{"formula": "α-SnSe", "xc": "r²SCAN+rVV10", "effective hole mass along the crystallographic c axis [m0]": 0.24, "effective mass of holes in the b direction [m0]": 0.30, "hole effective mass along the a axis [m0]": 0.93, "experiment": "hole mass 0.24 m_e (orthorhombic layered, along c, 77 K, ARPES), hole mass 0.35 m_e (photoemission)"}
{"formula": "Rb3Ac3PuS8", "sg": "R-3m", "xc": "r²SCAN+rVV10", "in-plane (ab) hole effective mass [m0]": 1.1, "effective hole mass along the crystallographic c axis [m0]": 11}
{"formula": "Na3Ti2VTe6", "sg": "C2/m", "xc": "r²SCAN+rVV10", "effective hole mass along a direction 2° from the a axis [m0]": 0.62, "hole mass 2° off the ab-plane normal [m0]": 2.6, "effective mass of holes in the b direction [m0]": 5.3}
{"formula": "TiVSe₂I₂", "sg": "Imm2", "xc": "r²SCAN+rVV10", "hole effective mass along the a axis [m0]": 3.0, "effective mass of holes in the b direction [m0]": 7.9}
{"formula": "BaCoRhO₆", "sg": "P1", "xc": "r²SCAN+U", "effective hole mass along a direction tilted 14° from the normal to the b–c plane [m0]": 5.2, "hole mass mh at 13° off the b-axis [m0]": 7.3, "effective hole mass along a direction tilted 18° from the c axis [m0]": 14}
{"formula": "RbPO3", "sg": "Cmcm", "xc": "DFT (r2SCAN)", "hole effective mass along the a axis [m0]": 2.5, "effective mass of holes in the b direction [m0]": 5.0, "effective hole mass along the crystallographic c axis [m0]": 14}
{"formula": "Li2AcBS4", "sg": "I-42m", "xc": "DFT (r2SCAN)", "in-plane (ab) hole effective mass [m0]": 0.76, "effective hole mass along the crystallographic c axis [m0]": 1.1}
{"formula": "C₉H₂₂ClNO₆", "sg": "P1̄", "xc": "r²SCAN+rVV10", "mh* at 4° from [011̄] [m0]": 12}
{"formula": "TlZnSbCl₆", "sg": "P312", "xc": "r²SCAN+rVV10", "in-plane (ab) hole effective mass [m0]": 2.8, "effective hole mass along the crystallographic c axis [m0]": 1.9}
{"formula": "CaCN₂", "sg": "Pnma", "xc": "DFT (r2SCAN)", "effective hole mass along the crystallographic c axis [m0]": 0.93, "effective mass of holes in the b direction [m0]": 0.95}
{"formula": "Sr₂Cu₂ThSe₅", "sg": "C2/m", "xc": "r²SCAN+rVV10", "effective mass of holes in the b direction [m0]": 0.80, "effective hole mass along a direction 7° from the a axis [m0]": 1.2, "hole mass 7° off the ab-plane normal [m0]": 3.0}
{"formula": "K₂NaScF₆", "sg": "I4/m", "xc": "DFT (r2SCAN)", "in-plane (ab) hole effective mass [m0]": 9.7, "effective hole mass along the crystallographic c axis [m0]": 4.8}
{"formula": "Mg₃PuN₄", "sg": "P2/c", "xc": "DFT (r2SCAN)", "hole mass 13° off the ab-plane normal [m0]": 2.6, "effective hole mass along a direction 13° from the a axis [m0]": 5.6, "effective mass of holes in the b direction [m0]": 20}
{"formula": "Na₈Fe₂O₇", "sg": "P2₁/c", "xc": "r²SCAN+U", "effective hole mass along the crystallographic c axis [m0]": 8.0, "effective mass of holes in the b direction [m0]": 44}
{"formula": "C13H18N2O", "sg": "P21", "xc": "r²SCAN+rVV10", "hole mass 6° off the ab-plane normal [m0]": 28, "effective mass of holes in the b direction [m0]": 40}
{"formula": "RbK2MnS4", "sg": "I-42m", "xc": "r²SCAN+rVV10", "in-plane (ab) hole effective mass [m0]": 7.2, "effective hole mass along the crystallographic c axis [m0]": 18}
{"formula": "Rb2AgSrCl5", "sg": "Cmc21", "xc": "r²SCAN+rVV10", "hole effective mass along the a axis [m0]": 1.3, "effective hole mass along the crystallographic c axis [m0]": 3.6}
{"formula": "KOsTeO₆", "sg": "P312", "xc": "DFT (r2SCAN)", "in-plane (ab) hole effective mass [m0]": 3.1}
{"formula": "Sc₂TeS₂", "sg": "Immm", "xc": "r²SCAN+rVV10", "hole effective mass along the a axis [m0]": 0.15, "effective hole mass along the crystallographic c axis [m0]": 0.56, "effective mass of holes in the b direction [m0]": 0.84}
{"formula": "NiMoF₆", "sg": "R3̄", "xc": "r²SCAN+U", "in-plane (ab) hole effective mass [m0]": 14, "effective hole mass along the crystallographic c axis [m0]": 16}
{"formula": "Li₃Sc₃TcO₈", "sg": "R3̄m", "xc": "DFT (r2SCAN)", "in-plane (ab) hole effective mass [m0]": 2.6, "effective hole mass along the crystallographic c axis [m0]": 5.9}
{"formula": "KNa3Au2Bi2", "sg": "Pm", "xc": "r²SCAN+rVV10", "effective mass of holes in the b direction [m0]": 0.19, "hole mass 19° off the ab-plane normal [m0]": 0.90, "effective hole mass along a direction 19° from the a axis [m0]": 2.1}
{"formula": "CsGa(SeO₃)₂", "sg": "C2/m", "xc": "DFT (r2SCAN)", "effective mass of holes in the b direction [m0]": 10, "effective hole mass along the crystallographic c axis [m0]": 14, "mh* (⊥ bc plane) [m0]": 19}
{"formula": "Ti₃O₅", "sg": "C2/m", "xc": "r²SCAN+U", "effective hole mass along a direction tilted 2° from the c axis [m0]": 1.4, "effective hole mass along a direction tilted 2° from the normal to the b–c plane [m0]": 9.1, "effective mass of holes in the b direction [m0]": 13}
{"formula": "MgRu₂O₆", "sg": "P3̄1m", "xc": "DFT (r2SCAN)", "in-plane (ab) hole effective mass [m0]": 3.8, "effective hole mass along the crystallographic c axis [m0]": 1.4}
{"formula": "Li₃NpV₂Se₆", "sg": "P1̄", "xc": "DFT (r2SCAN)", "mh* at 8° from [011] [m0]": 2.0, "mh* at 4° from [011̄] [m0]": 2.3, "effective hole mass along a direction tilted 8° from the normal to the b–c plane [m0]": 6.9}
{"formula": "Sr₂GdTaO₆", "sg": "C2/m", "xc": "DFT (r2SCAN)", "effective mass of holes in the b direction [m0]": 1.6, "mh* at 10° from [101̄] [m0]": 1.7, "mh* at 25° from [101] [m0]": 2.8}
{"formula": "NH₄ZrSnF₇", "sg": "Pmna", "xc": "DFT (r2SCAN)", "effective mass of holes in the b direction [m0]": 2.3, "effective hole mass along the crystallographic c axis [m0]": 8.3, "hole effective mass along the a axis [m0]": 14}
{"formula": "ZnGeN₂", "sg": "P2₁/c", "xc": "DFT (r2SCAN)", "[101̄] hole mass [m0]": 1.1, "effective mass of holes in the b direction [m0]": 2.0, "[101] hole mass [m0]": 3.0}
{"formula": "La₄Bi₂S₉", "sg": "Pnma", "xc": "r²SCAN+rVV10", "effective hole mass along the crystallographic c axis [m0]": 0.67, "hole effective mass along the a axis [m0]": 0.97, "effective mass of holes in the b direction [m0]": 4.4}
{"formula": "CsNaMnCl6", "sg": "P312", "xc": "r²SCAN+U+rVV10", "in-plane (ab) hole effective mass [m0]": 25, "effective hole mass along the crystallographic c axis [m0]": 30}
{"formula": "K₂Pu₂SnS₆", "sg": "C2/m", "xc": "r²SCAN+rVV10", "hole effective mass along the a axis [m0]": 1.3, "effective mass of holes in the b direction [m0]": 17}